Within DFT-PBE, LuScTi2O7 (lutetium scandium titanium oxide) (C2/c, monoclinic) (remark: doubtful) is found to have a m_e* of 4.14 mₑ. C14 Laves phase NbFe2 (P63/mmc, hexagonal) (+0.75% shear strain between [0001] and [1-100]) was studied in MEAM (force field), where its elastic strain energy equals 0.141 meV/atom and its shear component of the stress tensor equals 0.448 GPa. Within PBE+D4, Cu2AlGaO4 (P312) is found to have a m_e* of 0.55 mₑ. SiC (P63/mmc, hexagonal) was studied in DFT-PBE, where its DOS near E_F (about ±0.2 eV) equals 0.102 states/eV per atom. BaSrV2O6 (barium strontium vanadium oxide) (P4/mmm, tetragonal) was studied in DFT-PBEsol, where its volume per atom equals 11.5 Å^3/atom. Within DFT-PBE, M'-type YTaO4 (-1.6% biaxial strain in the (001) plane) is found to have a largest Ta–ligand distance in the first coordination shell of 2.231 Å and a strain along the (001) plane normal of 1.081 %. A sheet of GaAsP2 (+1.5% uniaxial strain along a shortest lattice vector, other dimensions held) was studied in DFT-PBE, where its elastic strain energy equals 1.624 meV/atom and its uniaxial stress (tension positive) equals 1.108 N/m. Within DFT-PBE, Cr3FeSi4 (chromium iron silicide) (R3, rhombohedral) is found to have an enthalpy of formation of -0.34 eV/atom. Within LAK, RuCu2 intermetallic (Fm-3m, cubic) (remark: doubtful: it includes the strain energy of another functional's geometry) is found to have an enthalpy of formation of 0.75 eV/atom. Within PBE+D3(BJ), NbMoSe2S2 (P3m1) is found to have a volume per atom of 19.2 Å^3/atom. Ba2PbSnF8 (barium lead tin fluoride) (P4mm, tetragonal) was studied in GLLB-SC, where its calculated bandgap equals 5.64 eV. Within DFT (LDA), 6H-ZnS (started as P63mc (form 2)) is found to have an enthalpy of formation of -0.88 eV/atom. In experiments on ZnS (phase not stated), the formation enthalpy is -205.6 kJ/mol (298 K). LiNbO3 (C2/m) (+1.6% uniaxial strain along [100], other dimensions held) was studied in DFT-PBEsol (remark: doubtful), where its hole eff. mass (directional harmonic avg.) equals 1.499 mₑ. Li2TiWO6 (lithium titanium tungsten oxide) (P4/m, tetragonal) was studied in revPBE, where its calculated bandgap equals 1.49 eV. Within DFT-PBEsol, LiInHf2O6 (lithium indium hafnium oxide) (Pmm2, orthorhombic) (at 6 GPa) is found to have a m_e* of 0.51 mₑ. α-Zr was studied in PET-OMAD-S (machine-learned potential), where its volume per atom equals 22.5 Å^3/atom. In the lab, Zr (P63/mmc) shows a volume of 23.28 Å³/atom (diffraction). Within DFT (LDA), CsB2C6 (Amm2, orthorhombic) (-0.8% uniaxial strain along [010]) is found to have a calculated bandgap of 0.00 eV. Within r²SCAN+rVV10, Pt3S2Se4 (C2/m, monoclinic) (remark: doubtful: it includes the strain energy of another functional's geometry) is found to have an enthalpy of formation of -0.45 eV/atom. Within PET-OMat-S (machine-learned potential), Ru7Pt (Im-3m) (remark: without LO-TO splitting) is found to have a highest optical phonon frequency at Γ of 202 cm^-1. Within GLLB-SC, InGa4YN6 (indium gallium yttrium nitride) (P3m1, trigonal) is found to have a m_e* of 0.18 mₑ. Within DFT-PBEsol, Mg2GeSiN4 (P21) (+1% biaxial strain in the (010) plane) is found to have a unit-cell edge length a of 5.444 Å, a lattice constant b of 5.040 Å, a unit-cell parameter c of 6.616 Å, a crystallographic density D_x of 3.757 g/cc, a ⟨d_NN⟩ of 1.861 Å and a minimum first-shell coordination distance d_min of Si of 1.751 Å. YInAlN3 (yttrium indium aluminum nitride) (P3m1, trigonal) (-1% biaxial strain in the (0001) plane) was studied in DFT-r2SCAN, where its m_e* equals 0.46 mₑ. Ca2BiCl (calcium bismuth chloride) (P3m1, trigonal) was studied in DFT-PBEsol, where its enthalpy of formation equals -1.38 eV/atom. Within GW (G₀W₀@PBEsol), YScInN3 (yttrium scandium indium nitride) (P3m1, trigonal) is found to have a calculated bandgap of 2.06 eV.